Calculated properties

* Ag₃SbTe₃ in R3c: HISS+SOC computed E_g (direct) 1.744 eV
* ordered MgS₀.₅Se₀.₅ in I-42d, ε_biax = -3% in the (001) plane, all other strains zero: PBE0 computed band gap 5.0 eV
* Rb₂ZnH₄ in I4/mmm: PBEsol ΔE_f -0.1 eV/atom
* TiMoSe₂Te₂ in P-6m2: PBEsol+DMFT largest lasting magnetic moment of any d shell in the paramagnetic regime 0.144 Bohr magnetons, largest equal-time local magnetic moment of any d shell 1.800 Bohr magnetons, quasiparticle mass enhancement 1/Z 1.125
* Ga₂Al₅P₄Sb₃ in R3m, ε_biax = +3% in the (11-20) plane: r2SCAN minimum optical phonon frequency ω_min at the Γ point (imaginary modes negative) 36.70 cm-1
* ZrAu₅Sb in P4/mmm: HSE06 (remark: without LO-TO splitting) highest Γ-point phonon frequency 175 cm-1
* BaSrBeAs₂ in Cmc2₁: HSE06 minimum optical phonon frequency ω_min at the Γ point (imaginary modes negative) 48.91 cm-1
* NiPdZn₅ in P4/mmm: MACE-MPA-0 (machine-learned potential) (remark: doubtful: it relaxed to a cell whose proportions differ from the given one's by over 8%) ΔE_f -0.2 eV/atom
* Lu₂PdAg in P4/mmm: PET-OMat-S (machine-learned potential) (remark: without LO-TO splitting) highest Γ-point phonon frequency 116 cm-1
* TaMo₂ in Cmcm, at the lattice parameters of WMo₂: PBEsol resistivity ρ at 300 K 5 μΩ-cm
* famatinite Cu3SbS4 in I-42m: r2SCAN a-axis lattice constant 5.371 angstrom, c 10.74 angstrom, mass per unit volume 4.723 g cm⁻³, avg. NN distance r_NN 2.307 angstrom, shortest Sb nearest-neighbour distance 2.439 angstrom, first-shell Sb bond distance (max.) 2.439 angstrom; vs expt.: a = 5.382, c = 10.759 Å (powder X-ray diffraction), density 4.687 g/cm³ (famatinite, 299 K, X-ray density)
* SrTaIr2Al in I-4m2, on the lattice of SrHfIr2Al: v2-sregTM mean density of states in a window of roughly ±0.2 eV centred on E_F 0.685 states/eV per atom
* tantalum monophosphide in I4₁md, ε_biax = +1.6% in the (001) plane: MACE-MPA-0 (machine-learned potential) V/N 16 Å3/atom
* Y3AlC in Pm-3m: PET-OMAD-S (machine-learned potential) bulk modulus B_0 79 GPa
* CdAlSbSe in R3m: LDA (remark: without LO-TO splitting) highest Γ-point phonon frequency 343 cm-1
* ordered In₀.₄Ga₀.₆P₀.₈As₀.₂ in Imm2: PET-OMat-S+D3(BJ) (machine-learned potential) ΔE_f -0.3 eV/atom
* VAu₃ in P4/mmm, at the lattice parameters of NbAu₃: PBEsol mean density of states in a window of roughly ±0.2 eV centred on E_F 0.915 states/eV per atom, ⟨v_F⟩ 3.745 10⁵ m/s, Drude plasma energy ħω_p averaged over directions 5.366 eV, ω_p (basal plane) 5.871 eV, unscreened plasma frequency along c 4.177 eV, ρ × λ (directional average) 8.383 10⁻¹⁶ Ω m²
* CaCu₂Se₂ in P-3m1: LDA ΔE_f -0.9 eV/atom
* Ta₂Mo in P4/mmm: r2SCAN phonon-limited basal-plane resistivity at 300 K 10.13 μΩ-cm, c-axis ρ_e-ph at 300 K 20.93 μΩ-cm, electron-phonon mass enhancement parameter λ 0.552, electronic mean free path at T = 300 K 6.850 nm
* MgRuIrAl in F-43m: PET-OMat-S (machine-learned potential) V/N 14 Å3/atom
* RhClBr₂ in C2/m: HSE06+D3 mass per unit volume 4.856 g cm⁻³, avg. NN distance r_NN 2.405 angstrom, a-axis lattice constant 6.258 angstrom, unit-cell edge length b 10.62 angstrom, c 6.439 angstrom, lattice parameter β (conventional cell) 107.6 °
* Nb₃C₂ in R-3c: PBEsol elastic constant C33 448.3 GPa, elastic constant C44 147.0 GPa, ν_H 0.283, longitudinal sound velocity v_l (polycrystalline) 7.609 km/s, polycrystalline transverse sound velocity 4.183 km/s, elastic-constant Debye temperature T_D 594.3 K
* orthorhombic VIr: PBEsol ΔE_f -0.5 eV/atom
* K2Na2SnO4 in C2/m: SevenNet-l3i5+D3(BJ) (machine-learned potential) minimum optical phonon frequency ω_min at the Γ point (imaginary modes negative) 113.6 cm-1